Calculated properties

crystal  space group  system  method  remark  ionization energy [eV]  observed
AlGaNP  P3m1, No. 156  (112̄0) face, 5.2 Å thin film  MS2  -  5.52  -
ZrTiO4  Pmma  (100) surface, 3.9 Å film  PBEsol  -  7.13  -
PdS₂  -  ultrathin sheet  PBEsol  -  5.57  -
SnHfO₄  I4₁md, No. 109  (110) face, 9.6 Å thin film  PBE  -  7.81  -
HfZrO4  I41/a  (110) surface, 7.1 Å film  TPSS  -  5.78  -
CrBr₃  -  ultrathin sheet  WC  -  6.30  -
anatase-type SnO2  I41/amd  (001) surface, 10.4 Å film  LAK  -  6.64  SnO2 (P42/mnm): ionisation energy 8.6 eV
AlGaP2  P3m1  (11-20) surface, 9.7 Å film  HSE06@PBE  -  6.07  -
orthorhombic KCNS  -  (010) face, 16.4 Å thin film  PBEsol  -  5.94  -
rutile TiO₂  P4₂/mnm, No. 136  (100) face, 9.2 Å thin film  PBE  -  7.73  TiO2 (P42/mnm): ionisation energy 8.2 eV ((110) face)
zinc-blende SiGe  -  (110) face, 7.9 Å layer with hydrogen surface passivation  r²SCAN  -  4.71  -
Ge₃Sn  P3m1, No. 156  (112̄0) face, 8.3 Å layer with hydrogen surface passivation  PBEsol+D3(BJ)  -  4.60  -
Si  -  (111) face, 12.6 Å layer with hydrogen surface passivation  revTPSS  -  4.86  -
ZnBeSTe  Cm, No. 8  (010) face, 7.7 Å thin film  HSE06@PBE  -  6.23  -
TaAlO₄  C2/m, No. 12  (110) face, 7.2 Å thin film  PBE  -  7.21  -
Zn₂SSe  P6₃mc, No. 186  (101̄0) face, 3.4 Å thin film  PBE+D3  -  5.79  -
YLuAsBi  R3m  (11-20) surface, 6.3 Å film  PBE  -  3.91  -
ZnPbS₂  Cm, No. 8  (010) face, 7.6 Å thin film  PW91  doubtful: the cells may differ in a second way, such as a distortion that only some of them made, so their differences needn't come from the stated change  5.28  -
Pb3Cd2Se5  C2/m  (010) surface, 12.0 Å film  HSEsol  -  5.17  -
LaBiS3  P3m1  (11-20) surface, 9.2 Å film  HSE06@PBE  -  5.71  -
4H-SnS₂  P6₃mc, No. 186  ultrathin sheet, layer count 3  LDA  -  6.82  SnS2 (P-3m1): ionisation energy 6.44 eV (single crystal, 300 K, slight surface contamination, possible band bending, XPS)
wurtzite BeO  -  (101̄0) face, 4.7 Å thin film  LDA  -  6.68  -
CdMgTe₂  P3m1, No. 156  (112̄0) face, 4.6 Å thin film  LDA  -  5.99  -
Cd₂MgSeTe₂  Cm, No. 8  (010) face, 9.0 Å thin film  HSE06@PBE  -  6.12  -